Computed values

Formula	Space group	Case	Method	Remark	Result	experiment
CaScPO	Pmma	-	r2SCANh	-	calculated band gap 0.79 eV	-
SrRuCdH6	R3m	-	r2SCAN+D3(BJ)+SOC	-	average volume per atom 10.8 Å³ per atom	-
CaBi2ZrO6	R-3	-	DFT (r2SCAN)	-	lowest q = 0 optical phonon frequency ν_opt (minus sign if imaginary) 72.75 1/cm; average electronic part of the relative permittivity 4.912; direction-averaged n(0) 2.216; signed birefringence (nε − nω) -0.004	-
NbV2C	Cmcm	-	r2SCAN+SOC	-	heat of formation -0.45 eV per atom	-
VZr2TiN4	Cmmm	-	DFT (PBEsol)	-	magnetic moment 0.11 Bohr magnetons per atom	-
Bi2Sb2S2TeSe3	Cm	-	r2SCAN+D3(BJ)	-	average volume per atom 28.4 Å³ per atom	-
palladium	Cmcm	-	AM05	-	DOS within ~0.4 eV of EF 1.812 states/eV per atom	-
BeZn4Se3Te2	Imm2	uniaxially strained by -1% along [010]	RS-DDH	-	calculated band gap 2.30 eV	-
RuSn	Pm-3m	-	DFT (r2SCAN)	-	unit-cell parameter a 3.208 Å; density 11.05 g/cm³; average nearest-neighbor distance ⟨dNN⟩ 2.778 Å	-
Mg2AgAlSe4	I-42m	+2.4% biaxial strain in the (001) plane	DFT (PBEsol)	-	lowest q = 0 optical phonon frequency ν_opt (minus sign if imaginary) 43.47 1/cm; average electronic part of the relative permittivity 5.876; direction-averaged n(0) 2.424; signed birefringence (nε − nω) -0.090	-
HfNbCN	P4/mmm	-	DFT (LDA)	-	average volume per atom 11.0 Å³ per atom	-
germanium ditelluride	Fdd2	under biaxial strain of +1.5% in the (001) plane	hybrid DFT (HSE06)	-	calculated minimum vertical band gap 1.475 eV	-
MnAu5	Cmmm	-	DFT (PBEsol)	-	lowest q = 0 optical phonon frequency ν_opt (minus sign if imaginary) 62.32 1/cm	-
TiPt6Pd	P4/mmm	10 GPa	DFT (PBEsol)	-	lowest q = 0 optical phonon frequency ν_opt (minus sign if imaginary) 93.28 1/cm	-
NbRh5	Cmmm	under biaxial strain of +1.2% in the (001) plane	MS1	-	DOS within ~0.2 eV of EF 0.710 states/eV per atom	-
NbW3	P4/mmm	-	hybrid DFT (HSE06)	without LO-TO splitting	highest Γ-point phonon frequency 270 1/cm	-
rock-salt BaO	Fm-3m	-	DFT (r2SCAN)	-	average κL at 300 K 3.683 W/(m K); isotropic average of the lattice thermal conductivity tensor at 300 K in the absence of isotopic disorder 3.689 W/(m K)	thermal conductivity 3 W/(m K) (ceramic, 298 K)
Cs2ThAu2Te4	C2/m	-	DFT (PBEsol)	-	average nearest-neighbor distance ⟨dNN⟩ 2.997 Å; unit-cell edge length b 4.587 Å	-
HfAg5	P-62m	-	DFT (LDA)	-	DOS within ~0.2 eV of EF 0.579 states/eV per atom	-
Cd3Cu	P4/mmm	-	DFT (PBEsol)	-	B0 74 GPa	-
Nb2Pd	I4/mcm	-	DFT (r2SCAN)	-	average volume per atom 17.4 Å³ per atom	-
La2InFeO6	R-3	with the lattice vectors of La2GaFeO6	DFT (r2SCAN)	-	average nearest-neighbor distance ⟨dNN⟩ 2.036 Å; In-site bond length averaged over the 6 nearest neighbours 2.075 Å	-
CdAl4P4Te	R3m	uniaxially strained by +1% along [11-20]	DFT (PBEsol)	-	average volume per atom 22.7 Å³ per atom	-
cubic nitrogen(IV) oxide	Im-3	-	rVV10	-	average volume per atom 12.8 Å³ per atom	volume 12.94 Å³/atom (100 K, diffraction)
Mg2Ga2Se3Te2	P-3m1	-	PET-OMAD-S+D3(BJ) (machine-learned potential)	-	shear modulus (VRH average) 23.26 GPa; Young's modulus (Voigt–Reuss–Hill average) 59.70 GPa; c11 83.33 GPa; c12 35.19 GPa; c13 23.35 GPa; c33 84.03 GPa	-
GdOH	P4/nmm	-	DD-RSH-CAM	-	calculated band gap 2.93 eV	-
Rb2PBr5	I4mm	-	DFT (PBEsol)	-	lowest q = 0 optical phonon frequency ν_opt (minus sign if imaginary) 25.04 1/cm; average electronic part of the relative permittivity 3.667; direction-averaged n(0) 1.915; signed birefringence (nε − nω) -0.233	-
Nb3MoCN2	Imm2	-	PET-MAD-S 1.6 (machine-learned potential)	-	heat of formation -0.82 eV per atom	-
B19 MoRh	-	-	hybrid DFT (HSE06)	-	average volume per atom 14.2 Å³ per atom	-
LiAuC2	P-6m2	-	DFT (PBEsol)	-	heat of formation 0.29 eV per atom	-
Mg7Sb	P-6m2	-	DFT (PBEsol)	-	DOS within ~0.2 eV of EF 0.354 states/eV per atom	-
Ti2GaAl	Fm-3m	with the lattice vectors of Sc2GaAl	DFT (r2SCAN)	-	DOS within ~0.2 eV of EF 0.964 states/eV per atom; mean carrier speed at the Fermi energy 3.066 10⁵ m/s; DOS spin polarization near EF 47.99 %	-